DFT results

1. Ba$_{2}$IrO$_{4}$ (barium iridium oxide) in #123: HSE06 (remark: not the ground state) calculated widest gap near the Fermi level 1.701 eV, calculated gap between filled and empty levels 1.701 eV, largest spin moment on one atom 1.436 μB [experiment: Ba2IrO4 (I4/mmm): band gap 0.11 eV (film, 295 K, optical absorption edge), ordered moment 0.34 μB (for Ir, muon spin rotation)]
2. CdHgZn$_{2}$Te$_{4}$ (cadmium mercury zinc telluride) in #6, I atom occupying a Te lattice site (I$_\text{Te}$) (next to 2 Cd, 1 Hg and 1 Zn), 1 out of 16: GGA-PBEsol calculated widest gap near the Fermi level 0.362 eV, calculated gap between filled and empty levels 0.000 eV